SnCdTe2 (P3m1, no. 156), +3% equibiaxial strain in (0001) by rVV10 => volume per atom 39.0 Å³ per atom
TaMo8 (I4/mmm, no. 139), P = 1.5 GPa by GGA-PBEsol => volume per atom 15.5 Å³ per atom
IrAg2CuAl4 (P3m1, no. 156), uniaxially strained by +0.8% along [11-20] by PET-MAD-S 1.6 (machine-learned potential) => volume per atom 15.7 Å³ per atom
Ga4C2SSe (I-4) by r²SCAN => volume per atom 16.4 Å³ per atom
HfNb4 (R-3m, no. 166) by LDA => volume per atom 17.9 Å³ per atom
HgZn3STe3 (P3m1, no. 156), +1.6% equibiaxial strain in (10-10) by GAM => volume per atom 31.1 Å³ per atom
V2MoRu (P4/mmm, no. 123) by PET-OMAD-S (machine-learned potential) => volume per atom 13.5 Å³ per atom
KAuF4 (I4/mcm) by LDA => volume per atom 15.2 Å³ per atom; vs experiment: volume 17.01 Å³/atom (diffraction)
HgAt (F-43m, no. 216) by GGA-PBEsol => volume per atom 46.8 Å³ per atom
PtCu (Pm-3m, no. 221) by PET-OMat-S (machine-learned potential) => volume per atom 13.7 Å³ per atom
ThOHCl (R-3m) by vdW-DF2 => volume per atom 18.0 Å³ per atom
MgAuZn2Se4 (I-42m, no. 121), -1.2% equibiaxial strain in (001) by GGA-PBEsol => volume per atom 23.6 Å³ per atom
Cr2Ir (Fd-3m, no. 227) by GGA-PBEsol => volume per atom 12.0 Å³ per atom
CaOF (C2/m, no. 12) by GGA-PBEsol => volume per atom 12.9 Å³ per atom
Sb2S (P4/nmm, no. 129) by r²SCAN+D3(BJ) => volume per atom 26.2 Å³ per atom
TiSnTe4 (P2221, no. 17) by SOGGA => volume per atom 28.8 Å³ per atom
KTlPb2Cl6 (R3, no. 146), +2% equibiaxial strain in (10-10) by PET-MAD-S 1.6 (machine-learned potential) => volume per atom 34.0 Å³ per atom
In2Al3N5 (R-3m, no. 166), uniaxially strained by -1% along [11-20] by GGA-PBEsol => volume per atom 9.9 Å³ per atom
Cd2Ge2AsP3 (C2) by vdW-DF-cx => volume per atom 23.4 Å³ per atom
NaSr2InI2Br4 (P1), at 2 GPa by MACE-MPA-0 (machine-learned potential) => volume per atom 34.3 Å³ per atom
ZnHfSb (P4/nmm, no. 129) by r²SCAN+SOC => volume per atom 21.0 Å³ per atom
In3AlSb4 (I-42m, no. 121) by LDA => volume per atom 32.3 Å³ per atom
CaZnMg2O4 (Pmm2, no. 25) by rigid-ion Morse (force field) => volume per atom 10.6 Å³ per atom
Sc3W2Se (Immm, no. 71) by HSE => volume per atom 19.6 Å³ per atom